First-principles data

Task: estimate the r2SCAN+D4+SOC result for Bi1 Ca4 I1 Se2 (space group I4/mmm).
Answer: calculated VBM–CBM gap 1.0 eV

Task: estimate the GGA-PBEsol result for Gd1 O12 Sc5 Te1 (space group P1).
Answer: arithmetic mean of the Voigt and Reuss shear moduli 75.20 GPa, Young's modulus (Voigt–Reuss–Hill average) 195.7 GPa, frequency of the highest optical mode at Γ in the computed cell 718.1 cm⁻¹, maximum local spin moment 6.819 Bohr magnetons, ΔH_mix relative to Gd6TeO12 (R-3) and Sc6TeO12 (R-3) 14.52 meV atom⁻¹ and Poisson's ratio (Voigt–Reuss–Hill average) 0.301

Q: What does WC give for Ga3 La1 Sc2 (space group P4/mmm) ((001)-plane biaxial strain: -0.8%)?
A: The calculated VBM–CBM gap is 0.0 eV.

Q: What does MACE-MPA-0 (machine-learned potential) give for Al1 Ti1 W2 (space group Imm2)?
A: The frequency of the highest optical mode at Γ in the computed cell is 303.2 cm⁻¹.

Q: What does GGA-PBEsol give for ScAgSn2 (space group P4/mmm)?
A: The product of resistivity and electron mean free path in the ab plane is 13.85 10⁻¹⁶ Ω m², the c-axis resistivity–mean free path product is 9.931 10⁻¹⁶ Ω m², the Poisson's ratio (Voigt–Reuss–Hill average) is 0.369, the longitudinal sound velocity vl (polycrystalline) is 3.795 km/s, the shear sound speed (polycrystalline) is 1.727 km/s and the Debye temperature ΘD from the average sound velocity is 210.5 K.

Task: estimate the PET-OMAD-S (machine-learned potential) result for IrPb (space group P63/mmc).
Answer: frequency of the highest optical mode at Γ in the computed cell 159.3 cm⁻¹

Q: What does HISS give for Ge1 Pb3 Si2 (space group Cm)?
A: The atomic volume is 29 Å³/atom.

Q: What does MS-B86bl give for Ag1 Ga1 Hf1 (space group Amm2)?
A: The E_f is -0.3 eV/atom.

Task: estimate the r2SCAN+D3(BJ)-ATM result for Cl7 Rb1 Sc2 (space group Cmmm).
Answer: calculated Eg (direct) 2.868 eV

Task: estimate the HSE result for As1 Au1 Ba2 (space group Fm-3m) (remark: without LO-TO splitting).
Answer: highest optical phonon frequency at Γ 99 cm⁻¹

Task: estimate the HSE result for WMnFeAl (space group F-43m) (+2% biaxial strain in the (001) plane) (remark: doubtful).
Answer: calculated Eg (direct) 0.446 eV

Q: What does PBEsol+D3(BJ) give for ζ′-Au5Sn (uniaxially strained by +0.75% along [0001])?
A: The calculated VBM–CBM gap is 0.0 eV.
In experiments on unstrained Au5Sn (R32), the band gap is 0 eV (a metal, no gap).

Q: What does SevenNet-0 (machine-learned potential) give for I6 K1 La1 Tl2 (space group R3)?
A: The E_f is -1.3 eV/atom.

Q: What does GW (G0W0 from PBE) give for Tl2Ga2S3Te (space group P3m1)?
A: The calculated VBM–CBM gap is 0.4 eV.

Task: estimate the r²SCAN result for ordered HgS0.6Te0.4 (space group R3m).
Answer: lowest ω_opt(Γ) (< 0 if imaginary) 13.91 cm⁻¹

Task: estimate the rev-vdW-DF2 result for Al1 As1 S1 Si1 (space group P3m1).
Answer: orientationally averaged effective hole mass (harmonic average) 0.430 mₑ, arithmetic mean of the Voigt and Reuss shear moduli 20.29 GPa, Young's modulus (Voigt–Reuss–Hill average) 50.60 GPa, C11 121.5 GPa and C12 27.41 GPa

Task: estimate the GGA-PBEsol result for Ag1 Al5 Ti4 (space group P4/mmm) (remark: without LO-TO splitting).
Answer: highest optical phonon frequency at Γ 310 cm⁻¹

Q: What does LDA give for Ag2 Au1 Ca3 Pt3 Sr3 (space group C2) (remark: doubtful: it includes the strain energy of another functional's geometry)?
A: The E_f is -0.6 eV/atom.

Q: What does rSCAN give for Li1 S1 Sc1 Te1 (space group P3m1) (fixed LiLuSTe cell)?
A: The calculated Eg (direct) is 1.688 eV.

Task: estimate the vdW-DF-C09 result for KTaO3 (space group Pm-3m) (-1.2% uniaxial strain along [001]).
Answer: atomic volume 13 Å³/atom
Experiment gives unstrained KTaO3 (Pm-3m) a volume of 12.69 Å³/atom (298 K, diffraction).

Task: estimate the evGW@r2SCAN result for Al2 As2 Ca1 (space group R-3m).
Answer: calculated VBM–CBM gap 1.1 eV

Q: What does mBEEF give for Ge2 Ni3 Pt1 (space group P4mm)?
A: The N(E) within ~0.2 eV of EF is 0.231 states/eV per atom.

Q: What does PET-MAD-S 1.6 (machine-learned potential) give for C3 Si2 Ti1 (space group P63mc) (uniaxial ε_[0001] = +3%, ε⊥ = 0)?
A: The E_strained − E_unstrained is 12.59 meV atom⁻¹ and the σ (uniaxial, tension positive) is 11.87 GPa.

Q: What does r²SCAN give for SrCa3Ru4P4 (space group I4mm)?
A: The N(E) within ~0.4 eV of EF is 0.511 states/eV per atom and the frequency of the highest optical mode at Γ in the computed cell is 388.8 cm⁻¹.